[PBEsol+DMFT] Zr2IrCo3 [R-3m, No. 166]: computed E_gap = 0.00 eV
[DFT-LDA] HfNi2B2 [Fmmm]: computed E_gap = 0.00 eV
[TM] SrCdSi [I-4m2], on the lattice of SrAgSi: computed E_gap = 0.00 eV
[r2SCAN-L] Rh4NiIrAl6 [I4/mmm, No. 139]: computed E_gap = 0.00 eV
[r²SCAN] Cu7Te [Fm-3m, No. 225]: computed E_gap = 0.00 eV
[HSE12] CaTiCu2 [P4/mmm, No. 123]: computed E_gap = 0.00 eV
[HSEsol+SOC] ZnAs2 [Pna21, No. 33]: computed E_gap = 1.62 eV; vs expt.: ZnAs2 (monoclinic, P21/c): band gap = 1.05 eV (exciton optical spectroscopy)
[HSE12s] Ge5SiN8 [F-43m], +1.5% biaxial strain in the (111) plane, other dimensions held: computed E_gap = 3.21 eV